DFT results

YAB (YAl3(BO3)4) / r²SCAN / longitudinal speed of sound 9.35 km/s / transverse speed of sound 4.95 km/s / Debye temperature 782 K [lab value: Debye temperature 820 K (calorimetric, approximate, from specific heat at 1.5-25 K)]
Mn5Si3-type Zr5Si3 in P63/mcm / BEEF-vdW / longitudinal speed of sound 6.48 km/s / transverse speed of sound 3.82 km/s / Debye temperature 470 K [lab value: Debye temperature 434 K (calorimetric, low-temperature specific heat)]
cubic Cr3Ir in Pm-3n, no. 223 / optB88-vdW / longitudinal speed of sound 5.55 km/s / transverse speed of sound 2.94 km/s / Debye temperature 418 K [lab value: Debye temperature 449 K (calorimetric, specific heat)]
tetragonal LaPd2As2 in I4/mmm, no. 139 / revTPSS / longitudinal speed of sound 4.51 km/s / transverse speed of sound 2.31 km/s / Debye temperature 287 K [lab value: Debye temperature 261 K (calorimetric, low-temperature specific heat)]
sperrylite (PtAs2) / BEEF-vdW / longitudinal speed of sound 4.70 km/s / transverse speed of sound 2.76 km/s / Debye temperature 339 K [lab value: Debye temperature 325 K (approximate)]
MgNi3C in Pm-3m / BEEF-vdW / longitudinal speed of sound 6.18 km/s / transverse speed of sound 2.94 km/s / Debye temperature 429 K [lab value: Debye temperature 287 K (cubic antiperovskite, ceramic, calorimetric, specific heat at 8 T)]
monoclinic KLuW2O8 / LAK / longitudinal speed of sound 4.56 km/s / transverse speed of sound 2.25 km/s / Debye temperature 312 K [lab value: Debye temperature 303 K (calorimetric, T^3 term of the low-temperature heat capacity)]
beta-pyrochlore CsOs2O6 / GGA-PBE / longitudinal speed of sound 5.74 km/s / transverse speed of sound 3.35 km/s / Debye temperature 449 K [lab value: Debye temperature 232 K (β-pyrochlore)]
rock-salt TiN / vdW-DF2 / longitudinal speed of sound 9.58 km/s / transverse speed of sound 5.70 km/s / Debye temperature 868 K [lab value: longitudinal speed of sound 9.4 km/s (Brillouin scattering), transverse speed of sound 5.72 km/s (Brillouin scattering), Debye temperature 636 K (B1, calorimetric, computed per mole of metal atoms only, low-temperature specific heat)]
pyrite-type CoSe2 / AM05 / longitudinal speed of sound 5.52 km/s / transverse speed of sound 3.22 km/s / Debye temperature 423 K [lab value: Debye temperature 345 K (calorimetric, low-temperature specific heat)]
body-centered cubic Mo / AM05 / longitudinal speed of sound 6.61 km/s / transverse speed of sound 3.52 km/s / Debye temperature 470 K [lab value: longitudinal speed of sound 6370 m/s (bcc, 298 K), transverse speed of sound 3.569 km/s (cubic, 0 K), Debye temperature 450 K (compiled low-temperature limit)]
L12 YbIn3 / r²SCAN+rVV10 / longitudinal speed of sound 3.41 km/s / transverse speed of sound 2.01 km/s / Debye temperature 230 K